DFT results

Compound; Symmetry; Case; experiment; Method; Remark; Result
ordered Cd₀.₅Zn₀.₅SiAs₂; I4̄, No. 82; +2% biaxial strain in the (100) plane; -; HSE; -; calculated band gap 1.47 eV
LaOs2Al2B; P4/mmm; -; -; r²SCAN; -; "density of states within about 0.2 eV of the Fermi level 0.324 states/eV per atom; Drude plasma energy (mean over directions) 2.821 eV; Drude plasma energy (in the basal plane) 2.602 eV; Drude plasma energy (along c) 3.215 eV; resistivity times mean free path, ρλ (mean over directions) 26.94 10⁻¹⁶ Ω m²; resistivity times mean free path, ρλ (in the basal plane) 27.05 10⁻¹⁶ Ω m²"
TiMo₂Se₆; P3m1, No. 156; -1.5% biaxial strain in the (0001) plane; -; GFN1-xTB (tight binding); doubtful: it relaxed to a cell whose proportions differ from the given one's by over 8%; calculated band gap 0.00 eV
Pb₄C₃Ge; I4̄2m, No. 121; -; -; r²SCAN; -; energy of formation 1.18 eV per atom
ordered Ga₀.₄Al₀.₆P₀.₆As₀.₄; Imm2, No. 44; -; -; DFT-LDA; -; calculated smallest direct gap 1.476 eV
tetragonal LaC₂; I4/mmm, No. 139; -; -; SevenNet-0 (machine-learned potential); without LO-TO splitting; top optical phonon 1668 cm⁻¹
Cs₂AgPBr₆; Fm3̄m, No. 225; -; -; LAK; -; volume 32.9 Å³ per atom
cubic RbBH₄; F4̄3m, No. 216; -; -; DSH; -; calculated band gap 9.86 eV
Zr₂NbMoC₃; R3m, No. 160; on the lattice of Ta2NbMoC3; -; r²SCAN; -; "mean distance to the nearest neighbour 2.180 Å; mean distance from the Zr site to its first shell of neighbours 2.248 Å"
Mn2FeIn; P4/mmm; -; -; HSE; doubtful; energy of formation 0.02 eV per atom
ordered GeS₀.₄Se₀.₄Te₀.₂; R3m, No. 160; -; -; PET-OMat-S (machine-learned potential); -; "lowest optical phonon at the zone centre (negative if imaginary) 37.06 cm⁻¹; mean lattice thermal conductivity at 300 K 1.161 W/(m K); lattice thermal conductivity across the c axis at 300 K 1.414 W/(m K); lattice thermal conductivity along the c axis at 300 K 0.656 W/(m K); mean lattice thermal conductivity at 300 K with a single isotope of each element 1.167 W/(m K)"
ordered AgGa₁.₅Al₁.₅; R32, No. 155; -; -; HSE; -; density of states within about 0.2 eV of the Fermi level 0.356 states/eV per atom
TiNiGa; P6̄2m, No. 189; +1% biaxial strain in the (10-10) plane; unstrained TiNiGa (P-62m): volume 14.08 Å³/atom (diffraction); r²SCAN; -; volume 13.8 Å³ per atom
CuInSiS4; I-4; -0.5% biaxial strain in the (001) plane; -; r²SCAN; -; "lowest optical phonon at the zone centre (negative if imaginary) 84.77 cm⁻¹; mean electronic relative permittivity 6.218; long-wavelength refractive index (mean over directions) 2.494"
CuSiO₃; Pmma, No. 51; -; -; PBEsol+SOC; not the ground state; "largest spin moment on one atom 0.634 μB; largest orbital moment on one atom, in size 0.035 μB"
CaCu₂Zn₃; P6/mmm, No. 191; -; -; GGA-PBEsol; -; "lowest optical phonon at the zone centre (negative if imaginary) 93.32 cm⁻¹; resistivity from phonons at 300 K (in the basal plane) 10.95 μΩ cm; resistivity from phonons at 300 K (along c) 6.478 μΩ cm; electron-phonon coupling constant λ 0.340; electrons' mean free path at 300 K 12.19 nm"
Au₂CrO₂; P3̄m1, No. 164; -; -; AM05; doubtful: the k-mesh, or the interpolation on it, may be too coarse; net moment 0.54 μB per atom
CdTiTeO₆; P312, No. 149; on the lattice of MgTiTeO6; -; r²SCAN; -; calculated smallest direct gap 3.137 eV
CV₂; P3̄m1, No. 164; +1.8% shear strain between [0001] and [1-100]; -; r²SCAN; -; lowest optical phonon at the zone centre (negative if imaginary) 206.7 cm⁻¹
Ta2VRh; P4/mmm; -; -; rVV10; -; volume 16.3 Å³ per atom
Sc₆CoIr₃Sn₂; I4mm, No. 107; -; -; GGA-PBEsol; -; "energy of mixing from Sc3Ir2Sn and Sc3Co2Sn in the P4/mmm structure -3.656 meV/atom; Poisson's ratio (Hill average) 0.300; longitudinal speed of sound in a polycrystal 4.460 km/s; transverse speed of sound in a polycrystal 2.384 km/s; elastic Debye temperature 302.2 K"
VCo₂Zn; P4/mmm, No. 123; +4.5% shear strain between [110] and [001]; -; WC; -; "density of states within about 0.2 eV of the Fermi level 1.220 states/eV per atom; mean Fermi velocity 1.613 10⁵ m/s"
PbO2; Pnma; -; PbO2 (plattnerite, P42/mnm): formation enthalpy -277.4 kJ/mol (298.15 K); SevenNet-l3i5 (machine-learned potential); -; energy of formation -0.77 eV per atom
NaLaAuSb; F4̄3m, No. 216; -; -; PET-OMat-S (machine-learned potential); -; volume 27.1 Å³ per atom
GaAl₂NP₂; P3m1, No. 156; +0.5% biaxial strain in the (0001) plane; -; GGA-PBEsol; without LO-TO splitting; top optical phonon 572 cm⁻¹
r-BN; R3m; -; -; r2SCAN+rVV10; -; lowest optical phonon at the zone centre (negative if imaginary) 761.8 cm⁻¹
CaS₃; Aea2, No. 41; -; -; PBE0; -; calculated band gap 2.59 eV
AgCu₂PS₄; I4̄2m, No. 121; -; -; GGA-PBEsol; -; energy of formation -0.29 eV per atom
Ba₂SrCaAg; P4/mmm, No. 123; -; -; GGA-PBEsol; -; volume 48.5 Å³ per atom
Au₃Cu; Pm3̄m, No. 221; -4.5% uniaxial strain along [111]; unstrained Au3Cu (Pm-3m): volume 15.76 Å³/atom (diffraction); PET-OMAD-S (machine-learned potential); -; volume 15.5 Å³ per atom
Cs₃AuO; Pm3̄m, No. 221; -; -; TASK; -; mean electron mass 0.49 electron masses
ordered Sr₀.₅Ca₁.₅Rh₃Mg; R3m, No. 160; -; -; GGA-PBEsol; -; energy of formation -0.32 eV per atom